Computed values

Measurements on CrTe1.5 (alloy, P-31c) find a saturation moment per atom of 0.72 μB (5 K, magnetisation isotherm).
Q: What does PBEsol give for Cr2Te3 (R-3, No. 148)?
A: The net spin moment is 1.21 μB per atom.